formula, space group, measured, method, volume [Å³/atom]
alpha-quartz silicon dioxide, P3221, "volume = 12.58 Å³/atom (298 K, diffraction)", r2SCAN+U, 12.6